| compound | space group | functional | remark | formation energy per atom [eV/atom] | measured |
|---|---|---|---|---|---|
| Na₂Li₂PtO₄ | C2/m, no. 12 | SevenNet-0 (machine-learned potential) | - | -1.38 | - |
| Au2GaAlSe4 | I-42m | MACE-MPA-0 (machine-learned potential) | - | -0.39 | - |
| GaZn2Ge | R3m | HSE06 | doubtful: it includes the strain energy of another functional's geometry | 0.20 | - |
| As₂Se₃ | P-3m1, no. 164 | r2SCAN+D4 | - | -0.09 | As2Se3 (P21/c): formation enthalpy -85.9 kJ/mol (at 298 K, by fluorine combustion calorimetry) |
| HfTi₂S₅Se | P3m1, no. 156 | LDA | - | -1.48 | - |
| V₂RhC | P6₃/mmc, no. 194 | r2SCAN+SOC | - | -0.58 | - |
| β-SeO₂ | - | SCAN+rVV10 | - | -0.83 | SeO2 (P42/mbc): formation enthalpy -225.35 kJ/mol (298 K) |
| Cd₆STe₅ | C222, no. 21 | r2SCAN | - | -0.59 | - |
| B11 TiAu | P4/nmm | r2SCAN | - | -0.48 | - |
| ZrTi₂O | Cmmm, no. 65 | r2SCAN | - | -1.57 | - |
| CaBePH | P3m1, no. 156 | r2SCAN | - | -0.89 | - |
| ScInSSe | R3m | optB88-vdW | - | -1.48 | - |
| Y₃CoNi₂ | P4/mmm, no. 123 | PBEsol | - | -0.28 | - |
| Tl₂SnTe | I-42d, no. 122 | LDA | doubtful: it includes the strain energy of another functional's geometry | 0.09 | - |
| LiAg2NbSe4 | P-42m | PET-OMat-S (machine-learned potential) | - | -0.65 | - |
| KBa₂ReO₆ | Fm-3m, no. 225 | PBEsol | - | -2.25 | - |
| InGaS2 | C2 | LDA | - | -0.54 | - |
| CdIn2GeO6 | R-3 | HSE06 | doubtful: it includes the strain energy of another functional's geometry | -1.46 | - |
| Ru₅Rh₃ | Amm2, no. 38 | HSE06 | - | 0.03 | - |
| Zr₄B₂TeSe | P-6m2, no. 187 | AM05 | - | -0.99 | - |
| CrIn₂SbO₈ | Cmmm, no. 65 | r2SCAN | - | -1.70 | - |
| Cs₂SrMnBr₆ | P-3m1, no. 164 | HSE06 | - | -1.93 | - |
| ZrTiSi | P-62m, no. 189 | BLYP | - | -0.65 | - |
| MnPt2 | Immm | LDA | not the ground state; doubtful: it includes the strain energy of another functional's geometry | -0.05 | - |
| Sr₄BaS₅ | I4/mmm, no. 139 | mBEEF | - | -2.41 | - |
| Au₂CuSn | R3m, no. 160 | r2SCAN | - | 0.00 | - |
| BiIn₂LaTe₆ | Cm, no. 8 | BEEF-vdW | - | -0.54 | - |
| Pb3Ge4S3Se4 | R3m | SevenNet-l3i5 (machine-learned potential) | - | -0.33 | - |
| Na₂MgCdAs₂ | P-4m2, no. 115 | r2SCAN | - | -0.65 | - |
| RbK₃Zn₂Se₄ | Cm, no. 8 | PBEsol | - | -1.02 | - |
| TiAuZnAl | Pmmm, no. 47 | HSE06 | - | -0.38 | - |
| BaAl₂ | Fd-3m, no. 227 | PET-OMAD-S (machine-learned potential) | - | -0.22 | - |